First-principles data

Ga$_{3}$Co$_{4}$Fe (space group P4/mmm) was studied in LDA, where its density of states within about 0.2 eV of the Fermi level equals 0.622 states/eV per atom, its spin polarisation near the Fermi level equals -1.70 % and its largest spin moment on one atom equals 2.695 μB. C$_{4}$H$_{10}$N$_{4}$Te$_{2}$ (space group P$\bar{1}$) (under an applied pressure of 4 GPa) was studied in HSE06+D3, where its lattice constant a equals 5.926 Å, its lattice constant b equals 7.137 Å, its lattice constant c equals 9.823 Å, its density equals 3.131 g/cm³, its mean distance to the nearest neighbour equals 1.173 Å and its mean distance from the Te site to its first shell of neighbours equals 2.069 Å. SnGeSTe (space group Pm) (-1.5% axial strain in the [010] direction) was studied in TPSS, where its hole mass (harmonic mean over directions) equals 0.296 m_e. MnCa$_{2}$Se$_{3}$ (space group Cmcm) (ferromagnetic) was studied in BLYP (remark: doubtful: it includes the strain energy of another functional's geometry), where its formation energy equals -1.59 eV per atom. Within r²SCAN-L, Ni$_{6}$PtPd (space group P$\bar{6}$m2) (ferromagnetic) is found to have a volume of 12.0 Å³ per atom. InCo (space group Pm$\bar{3}$m) was studied in r2SCAN, where its volume equals 15.0 Å³ per atom. Mo$_{3}$W$_{2}$Ta$_{3}$ (space group Pmmm) ((001) in-plane biaxial strain of +2%) was studied in r2SCAN (remark: doubtful: two programs disagree under PBEsol), where its refractive index at 589 nm equals 3.307, its extinction coefficient at 589 nm equals 3.182 and its extinction coefficient at 193 nm equals 3.207. CuIr$_{3}$Zr$_{2}$Si$_{4}$ (space group P$\bar{4}$m2) ((001) in-plane biaxial strain of +2%) was studied in PBEsol, where its density of states within about 0.2 eV of the Fermi level equals 0.461 states/eV per atom and its mean in-plane stress, positive in tension equals 2.478 GPa. Within PBEsol, Mg$_{2}$GeO$_{4}$ (space group C2/m) (remark: without LO-TO splitting) is found to have a highest zone-center phonon frequency of 721 cm⁻¹. Measurements on Mg2GeO4 (Fd-3m) find a highest zone-centre phonon of 777 cm⁻¹ (powder, Raman). Within PBEsol, Sn$_{2}$CsBr$_{5}$ (space group I4/mcm) (-3% axial strain in the [110] direction) is found to have a volume of 32.8 Å³ per atom. Experimentally, unstrained Sn2CsBr5 (I4/mcm) has a volume of 34.36 Å³/atom (diffraction). Mo$_{3}$Ni$_{2}$O$_{8}$ (space group P6$_{3}$mc) ((0001) in-plane biaxial strain of -2%) was studied in PBEsol (remark: doubtful: this method may have relaxed the cell to another structure than the given one), where its net magnetic moment equals 0.31 μB per atom. Ni$_{2}$Pd$_{5}$Sb (space group I4/mmm) was studied in vdW-DF-cx (remark: doubtful: it includes the strain energy of another functional's geometry), where its formation energy equals -0.17 eV per atom. Within rev-vdW-DF2, PdPt$_{3}$S$_{8}$ (space group R$\bar{3}$m) is found to have a volume of 19.8 Å³ per atom. Within PBEsol+D3, ordered LiBr$_{0.5}$I$_{0.5}$ (space group P4/mmm) is found to have a shear modulus (Hill average) of 20.68 GPa, a Young's modulus (Hill average) of 50.40 GPa, an elastic constant C11 of 56.75 GPa, an elastic constant C12 of 17.65 GPa and an elastic constant C13 of 13.72 GPa. Within PBEsol, ordered ZnS$_{0.6}$Se$_{0.4}$ (space group R3m) (uniaxial [0001] strain of -2.25%, laterally clamped) is found to have a mean electron effective mass of 0.14 electron masses. Within PBEsol, orthorhombic AlKO$_{2}$ ((001) in-plane biaxial strain of -1.6%) is found to have a mean electron effective mass of 0.42 electron masses. Within B3LYP, FeAcLiH$_{6}$ (space group P3m1) (-1% axial strain in the [0001] direction) is found to have a calculated band gap of 3.12 eV. SrMnP (space group P4/nmm) (at 3 GPa) was studied in PBEsol, where its lattice constant a equals 3.714 Å, its lattice constant c equals 8.763 Å, its density equals 4.768 g/cm³, its mean distance to the nearest neighbour equals 2.508 Å, its shortest distance from Sr to its first shell of neighbours equals 3.003 Å and its longest distance from Sr to its first shell of neighbours equals 3.315 Å. SnMo$_{5}$ (space group Cmmm) was studied in PET-MAD-S 1.6 (machine-learned potential), where its volume equals 16.4 Å³ per atom. C$_{10}$H$_{16}$N$_{2}$O$_{8}$Pd (space group P1) was studied in rVV10, where its lattice constant a equals 4.802 Å, its lattice constant b equals 5.103 Å, its lattice constant c equals 13.55 Å, its density equals 2.097 g/cm³, its mean distance to the nearest neighbour equals 1.149 Å and its shortest distance from C to its first shell of neighbours equals 1.097 Å. Experiment gives it a = 4.886, b = 5.16, c = 13.365 Å (single crystal, 200 K, single-crystal X-ray diffraction, on the paper's own axes). C12H10Cl2HgN2O4 (space group P-1) was studied in HSE06+D3, where its longest distance from N to its first shell of neighbours equals 1.333 Å. Ge$_{7}$Si$_{6}$C$_{3}$ (space group R3m) was studied in GFN1-xTB (tight binding), where its density of states within about 0.4 eV of the Fermi level equals 0.111 states/eV per atom. Within rVV10, C$_{8}$H$_{10}$P$_{2}$ (space group P2$_{1}$/c) (under an applied pressure of 1 GPa) (remark: doubtful) is found to have a hole mass (harmonic mean over directions) of 2.896 m_e. Within r2SCAN, B19 IrMo (space group Pmma) is found to have a volume of 14.8 Å³ per atom. In the lab, it shows a volume of 14.64 Å³/atom (diffraction). Pt5Ni (space group P4/mmm) (no spin) was studied in HSE06, where its calculated band gap equals 0.00 eV. Within EAM (force field), Ni$_{14}$PtFe (space group Amm2) is found to have a bulk modulus of 174 GPa. Within MACE-MPA-0 (machine-learned potential), Pb$_{5}$Co$_{2}$ (space group R$\bar{3}$m) is found to have a bulk modulus of 51 GPa. Bi$_{2}$Se$_{2}$Te (space group Pm) was studied in GW (G0W0@r²SCAN), where its calculated smallest direct gap equals 0.762 eV. Experiment gives Bi2Se2Te (alloy, R-3m) a band gap of 0.25 eV (ARPES at 10-80 K). ZnMg$_{2}$CdS$_{4}$ (space group P3m1) was studied in optPBE-vdW (remark: without LO-TO splitting), where its highest zone-center phonon frequency equals 376 cm⁻¹. Within HISS, NiCuAl (space group Imma) is found to have a calculated band gap of 0.00 eV. Within HSE06, YFeC2 (space group P4/nmm) (on the lattice of LuFeC2) is found to have a calculated band gap of 0.00 eV. Within PBEsol, ordered Rb$_{2}$Al$_{2.5}$In$_{0.5}$ (space group Imm2) ((001) in-plane biaxial strain of -1%) is found to have a volume of 31.8 Å³ per atom.